With PET-OMAD-S (machine-learned potential), we obtain for B1 scandium nitride (+0.75% biaxial strain in the (110) plane) a volume of 11 Å³/atom. As measured, unstrained ScN (Fm-3m) has a volume of 10.94 Å³/atom (diffraction).